{"formula": "LaPd2Ge2", "sg": "I4/mmm", "case": "+2% uniaxial strain along [100]", "xc": "DFT-PBE", "volume [Å³ per atom]": 20.3}
{"formula": "In₄AlSbAs₄", "sg": "Cm, no. 8", "xc": "DFT-PBEsol", "formation energy [eV per atom]": -0.20}
{"formula": "SrCaTiZrO₆", "sg": "F4̄3m, no. 216", "case": "fixed SrCaHfZrO₆ cell", "xc": "DFT-PBEsol", "theoretical band gap [eV]": 2.25}
{"formula": "HfZr", "sg": "Cmmm", "xc": "DFT-PBE", "lattice constant a [Å]": 3.204, "lattice constant b [Å]": 5.306, "lattice constant c [Å]": 5.322, "density [g/cm³]": 9.900, "mean distance to the nearest neighbour [Å]": 3.099}
{"formula": "NaInO₂", "sg": "R3̄m, no. 166", "case": "+2.4% (0001) biaxial strain", "xc": "GLLB-SC", "remark": "doubtful", "hole mass (harmonic mean over directions) [m_e]": 2.107}
{"formula": "CaMg₂Sb₂", "sg": "P3̄m1, no. 164", "xc": "revPBE", "theoretical smallest direct gap [eV]": 1.464}
{"formula": "HfZrC₂", "sg": "R3̄m, no. 166", "xc": "rSCAN", "density of states within about 0.2 eV of the Fermi level [states/eV per atom]": 0.128}
{"formula": "PdBr₂", "case": "nanosheet", "xc": "DFT-PBE", "remark": "without LO-TO splitting", "highest zone-center phonon frequency [cm⁻¹]": 157}
{"formula": "SnO₂", "sg": "I4̄, no. 82", "xc": "RPBE", "remark": "doubtful: it includes the strain energy of another functional's geometry", "formation energy [eV per atom]": -1.16, "observed": "SnO2 (tetragonal, P42/mnm): formation enthalpy = -580.7 kJ/mol (298 K)"}
{"formula": "Li₃AgO₃", "sg": "P4₂/mnm, no. 136", "xc": "DFT-PBE", "elastic constant C33 [GPa]": 111.4, "elastic constant C44 [GPa]": 29.46, "Poisson's ratio (Hill average)": 0.301, "longitudinal speed of sound in a polycrystal [km/s]": 5.551, "transverse speed of sound in a polycrystal [km/s]": 2.962, "elastic Debye temperature [K]": 444.9}
{"formula": "ZnLa₂P₂Te", "sg": "P6̄m2, no. 187", "xc": "DFT-PBE", "volume [Å³ per atom]": 33.6}
{"formula": "Mg₂STe", "sg": "P3m1, no. 156", "xc": "PET-MAD-S 1.6+D3(BJ) (machine-learned potential)", "bulk modulus [GPa]": 46}
{"formula": "In₂NP", "sg": "P3̄m1, no. 164", "xc": "PET-OMAD-S (machine-learned potential)", "remark": "doubtful: it includes the strain energy of another functional's geometry", "formation energy [eV per atom]": 0.36}
{"formula": "Na₂Mn₃VO₈", "sg": "R3̄m, no. 166", "xc": "DFT-PBEsol", "formation energy [eV per atom]": -1.89}
{"formula": "HfZrS₂Se₂", "sg": "P1, no. 1", "case": "P1 chemical order, 50% hetero-pairs", "xc": "DFT-r2SCAN", "formation energy [eV per atom]": -1.35}
{"formula": "Y₂AlInN₄", "sg": "Cm, no. 8", "xc": "PET-OMAD-S+D3(BJ) (machine-learned potential)", "volume [Å³ per atom]": 12.2}
{"formula": "TiO₂", "sg": "Fd3̄m, no. 227", "case": "fixed GeO₂ cell", "xc": "DFT-PBEsol", "theoretical smallest direct gap [eV]": 3.764, "observed": "unstrained TiO2 (anatase, I41/amd): smallest direct gap = 3.5 eV"}
{"formula": "GeSi3C3Sn", "sg": "P3m1", "xc": "DFT (LDA)", "density of states within about 0.2 eV of the Fermi level [states/eV per atom]": 0.138}
{"formula": "InGaBi₂", "sg": "P4/mmm, no. 123", "case": "+4.5% (001) biaxial strain", "xc": "PET-OMat-S (machine-learned potential)", "remark": "doubtful: it relaxed to a cell whose proportions differ from the given one's by over 8%", "energy relative to the unstrained cell [meV/atom]": 17.22, "mean in-plane stress, positive in tension [GPa]": 2.180}
{"formula": "TiNi₂Cu", "sg": "Fm3̄m, no. 225", "xc": "PET-OMat-S (machine-learned potential)", "formation energy [eV per atom]": -0.29}
{"formula": "CdInAlO₄", "sg": "R3m, no. 160", "xc": "DFT-PBEsol", "volume [Å³ per atom]": 12.3}
{"formula": "CaF2-type NiSi₂", "case": "uniaxial strain ε = +1.5% along [001]", "xc": "GFN1-xTB (tight binding)", "volume [Å³ per atom]": 15.0, "observed": "unstrained NiSi2 (Fm-3m): volume = 13.17 Å³/atom (diffraction)"}
{"formula": "InGa₂Sb₃", "sg": "P3m1, no. 156", "xc": "PET-OMAD-S (machine-learned potential)", "elastic constant C44 [GPa]": 19.63}
{"formula": "La₂TiFeO₆", "sg": "P4/mmm, no. 123", "xc": "PW91", "density of states within about 0.2 eV of the Fermi level [states/eV per atom]": 0.398, "spin polarisation near the Fermi level [%]": -61.25, "largest spin moment on one atom [μB]": 1.332}
{"formula": "PbSnO₃", "sg": "I4/m, no. 87", "xc": "MACE-MPA-0 (machine-learned potential)", "volume [Å³ per atom]": 17.8, "observed": "PbSnO3 (Fd-3m): volume = 15.39 Å³/atom (diffraction)"}
{"formula": "ZnSnS₂", "sg": "P4/nmm, no. 129", "case": "pressurized to 2 GPa", "xc": "r²SCAN+rVV10", "remark": "doubtful", "volume [Å³ per atom]": 22.5}
{"formula": "CoNiSi₂", "sg": "Pmn2₁, no. 31", "case": "+2% (001) biaxial strain", "xc": "DFT-PBE", "theoretical band gap [eV]": 0.00}
{"formula": "K2NiF4", "sg": "I4/mmm", "xc": "DFT (LDA)", "remark": "not the ground state", "largest spin moment on one atom [μB]": 1.677, "observed": "ordered moment = 2 μB (K2NiF4 type, for Ni)"}
{"formula": "In₂Ga₃AlN₆", "sg": "P3m1, no. 156", "xc": "DFT-PBEsol", "hole mass (harmonic mean over directions) [m_e]": 0.343, "shear modulus (Hill average) [GPa]": 80.10, "Young's modulus (Hill average) [GPa]": 207.0, "elastic constant C11 [GPa]": 290.3, "elastic constant C12 [GPa]": 104.4}
{"formula": "Ba₂HfZrS₆", "sg": "P3̄m1, no. 164", "xc": "PET-MAD-S 1.6 (machine-learned potential)", "volume [Å³ per atom]": 25.6}
{"formula": "cubic perovskite BaZrO₃", "case": "-1% (110) biaxial strain", "xc": "DFT-PBE", "volume [Å³ per atom]": 15.1, "observed": "unstrained BaZrO3 (Pm-3m): volume = 14.73 Å³/atom (diffraction)"}
{"formula": "ScInN2", "sg": "P4/mmm", "case": "+2% uniaxial strain along [001]", "xc": "SevenNet-0 (machine-learned potential)", "volume [Å³ per atom]": 12.4}